ordered Ge₀.₅Sn₀.₅TiO₃ (space group Fm3̄m, #225) / SevenNet-l3i5 (machine-learned potential) / formation energy -2.06 eV per atom
beta-trisilicon tetranitride, ε_biax = +1.2% in the (0001) plane / MACE-MPA-0+D3(BJ) (machine-learned potential) (remark: without LO-TO splitting) / highest optical phonon frequency at Γ 975 cm⁻¹; vs measured: unstrained Si3N4 (beta, P63/m): highest zone-centre phonon 1045 cm⁻¹ (ceramic, 300 K, micro-Raman)
YInF₆ (space group P4/mmm, #123), +1.5% biaxial strain in (110), no Poisson relaxation / r2SCAN (remark: doubtful) / hole effective mass (harmonic mean over directions) 3.661 m₀
NbTiSi₂ (space group Cmmm, #65) / PET-OMAD-S (machine-learned potential) (remark: without LO-TO splitting) / highest optical phonon frequency at Γ 388 cm⁻¹
anatase titanium(IV) oxide (space group I4₁/amd, #141) / r2SCAN / calculated Eg 2.53 eV; vs measured: band gap 3.2 eV (anatase)
Ga₃SbN₄ (space group Cm, #8), with the lattice vectors of Ga₃AlN₄ / r2SCAN / calculated minimum direct band gap 1.470 eV
LiCuS₂ (space group Pnnm, #58), ε_biax = -3% in the (010) plane / PET-OMAD-S+D3(BJ) (machine-learned potential) / mean atomic volume 14.0 Å3/atom
Tl3Al3P3SbAs2 (space group P31m), at 2 GPa / B3LYP / calculated minimum direct band gap 1.193 eV
WPt (space group P4/mmm), -4.5% uniaxial strain along [110], other dimensions held / EAM (force field) (remark: without LO-TO splitting) / highest optical phonon frequency at Γ 163 cm⁻¹
Au₄Li (space group R3̄m, #166), -1.5% biaxial strain in (0001), no Poisson relaxation / PBE / calculated Eg 0.00 eV
ordered Ga₀.₂Al₀.₈P (space group Imm2, #44) / PET-OMat-S+D3(BJ) (machine-learned potential) / mean atomic volume 20.2 Å3/atom
AuCu9Ga2 (space group P3m1), +0.8% biaxial strain in the (0001) plane / PBE (remark: doubtful) / DOS within ~0.4 eV of EF 0.322 states/eV per atom
Mo₃Al (space group Fm3̄m, #225), with the lattice vectors of Cu₃Al / LAK / DOS within ~0.2 eV of EF 0.604 states/eV per atom / average band velocity magnitude at EF 5.915 10⁵ m/s
InGa2PBi2 (space group I-4m2) / PBEsol / mass per unit volume 6.656 g/cc / avg. NN distance rNN 2.617 Å / length of lattice vector a 4.320 Å / c-axis lattice parameter 18.80 Å / Bi-site bond length averaged over the 4 nearest neighbours 2.774 Å
ordered WSe₁.₂₅S₀.₇₅ (space group Cm, #8), ε_biax = -2.4% in the (100) plane / HSE06+D3(BJ) / calculated Eg 1.40 eV
Co3TiSi8 (space group Cmmm), at 4 GPa / PET-OMAD-S (machine-learned potential) / mean atomic volume 13.3 Å3/atom
plumbous oxide (PbO), 2D form / PBE / effective mass of electrons 0.38 m₀
Mo₂WSe₉ (space group P3̄m1, #164) / r2SCAN / calculated Eg 0.00 eV
GeSi7 (space group R3m), +1.6% biaxial strain in the (0001) plane, other dimensions held / PBEsol / effective mass of electrons 0.27 m₀
zincblende cadmium monosulfide (space group F4̄3m, #216), +1.5% biaxial strain in (111), no Poisson relaxation / PBE (remark: doubtful) / average electronic part of the relative permittivity 6.325 / static refractive index n(0) averaged over directions 2.515; vs measured: unstrained CdS (hawleyite, F-43m): refractive index 2.5 (at 589 nm); unstrained CdS (zincblende, F-43m): electronic permittivity 5.27
ordered W₀.₅Mo₀.₅Te₂ (space group P6̄m2, #187), ε_biax = +2% in the (0001) plane / rev-vdW-DF2 / lattice strain Δd/d0 of the (0001) planes -1.021 %
ordered HgS₀.₅Se₀.₂₅Te₀.₂₅ (space group P3m1, #156), ordered P3m1 structure with 40% unlike-atom pairs / PBEsol / mean atomic volume 28.6 Å3/atom
aluminium (Al) (space group Fm3̄m, #225), ε_biax = +2% in the (001) plane / PBE / mean atomic volume 16.9 Å3/atom; vs measured: unstrained Al (Fm-3m): volume 16.41 Å³/atom (diffraction)
ordered Si₂.₅Ge₀.₅N₄ (space group Pm, #6), ε_[100] = +3%, uniaxial / GFN1-xTB (tight binding) / calculated Eg 3.60 eV